Computed values

When MoAlB4 (space group P6/mmm) (-2.4% uniaxial strain along [1-100]) is calculated with PBEsol+DMFT, the computed E_g is 0.00 eV.

We ran DFT (r2SCAN) on MgTiIrAl (space group F-43m, #216) (+2.4% biaxial strain parallel to (001), zero out-of-plane strain) and found that its nearest-neighbor distance averaged over all atoms is 2.734 Å, its shortest Al–neighbor distance in the first coordination shell is 2.734 Å and its longest Al–neighbour distance in the first coordination sphere is 2.734 Å.

We ran vdW-DF-cx on CsYSTe (space group R3m) and found that its cell volume per atom is 32.7 A^3/atom.

We ran rMS-RPBEl on HfGa2 (space group P6/mmm, #191) and found that its cell volume per atom is 17.3 A^3/atom. In experiments on HfGa2 (I41/amd), the volume is 17.36 Å³/atom (diffraction).

When MoPd3 (space group I4/mmm, #139) is calculated with EAM (force field), the Hill-averaged shear modulus G_H is 31.46 GPa, the aggregate Young's modulus Y (VRH) is 88.14 GPa, the C11 is 165.5 GPa, the C12 is 137.9 GPa, the C13 is 139.3 GPa and the C33 is 167.7 GPa.

We ran PBEsol+D3(BJ) on MgZn7S4O4 (space group Cm, #8) (remark: doubtful: it includes the strain energy of another functional's geometry) and found that its formation energy referenced to the P3m1 phases of MgZn7O8 and MgZn7S8 is 59.27 meV atom⁻¹.

We ran SCAN on Zn2STe (space group P-4m2) and found that its cell volume per atom is 23.5 A^3/atom.

We ran vdW-DF-cx on MoHf2S6 (space group R-3) and found that its magnetization M is 0.15 μ_B/atom.

When CH4 (space group C2/c, #15) is calculated with HSE06+D3, the unit cell dimension a is 7.244 Å, the cell length b is 3.851 Å, the c is 7.122 Å, the crystal density is 0.591 g/cm³, the nearest-neighbor distance averaged over all atoms is 1.088 Å and the angle β between the conventional lattice vectors a and c is 114.9 deg.

When Li2Pb2Se3 (space group C2/m) is calculated with MN15-L, the hole effective mass m_h* harmonically averaged over directions is 0.661 m₀.

We ran DFT (r2SCAN) on FeAl (space group Imma, #74) (4 GPa) (remark: doubtful: the cells may differ in a second way, such as a distortion that only some of them made, so their differences needn't come from the stated change) and found that its unit cell dimension a is 2.882 Å, its cell length b is 4.131 Å, its c is 8.376 Å, its crystal density is 5.516 g/cm³, its nearest-neighbor distance averaged over all atoms is 2.444 Å and its shortest Fe–neighbor distance in the first coordination shell is 2.360 Å. Measurements on FeAl (Pm-3m) at ambient pressure find a density of 5.56 g/cm³.

When TaS2H (space group R3m) is calculated with rVV10, the lowest zone-centre optic mode frequency (negative when imaginary) is 245.8 cm^-1.

When In2BiP (space group P-4m2, #115) is calculated with DFT-PBEsol, the computed E_g is 0.00 eV.

We ran DFT (r2SCAN) on Mg2Hg4Se3S3 (space group P1, #1) and found that its cell volume per atom is 26.5 A^3/atom.

When CuSi (space group Immm) (at 10 GPa) is calculated with GAM (remark: doubtful), the mean magnitude of the group velocity on the Fermi surface is 8.060 10⁵ m/s.

When TiTa4Mo (space group C2/m) (+0.75% uniaxial strain along [100]) is calculated with AM05, the density of states within about 0.2 eV of the Fermi energy is 1.335 states/eV per atom.

When Ag2CuAsO4 (space group I-4) is calculated with revPBE0, the cell volume per atom is 14.8 A^3/atom.

When Ba2Cu3AgO4 (space group C2/m) (at 3 GPa) is calculated with r²SCAN+rVV10, the cell volume per atom is 16.0 A^3/atom.

When SO3 (space group P21/c) is calculated with r²SCAN+D3(BJ), the cell volume per atom is 13.0 A^3/atom. As measured, it has a volume of 13.78 Å³/atom (diffraction).

When Li5AgCu4 (space group Cmmm) is calculated with DFT (LDA), the density of states within about 0.2 eV of the Fermi energy is 0.324 states/eV per atom.

We ran DFT (LDA) on Ag4ICl3 (space group Pm-3m, #221) and found that its E_f is -0.45 eV atom⁻¹.

When Cs2Nb2TeSSe4 (space group P1, #1) is calculated with DFT-PBEsol, the density of states within about 0.2 eV of the Fermi energy is 0.294 states/eV per atom.

We ran PET-OMat-S (machine-learned potential) on MgCd4Se2Te3 (space group R3m) and found that its C44 is 11.48 GPa, its Poisson's ratio (Hill) is 0.340, its polycrystalline P-wave velocity is 3.312 km s⁻¹, its S-wave velocity of the polycrystalline material is 1.630 km s⁻¹ and its Debye temperature Θ_D from the average sound velocity is 169.3 K.

When Zr3S2Se4 (space group R3) (+2% uniaxial strain along [0001]) is calculated with r²SCAN+D3(BJ), the cell volume per atom is 25.1 A^3/atom.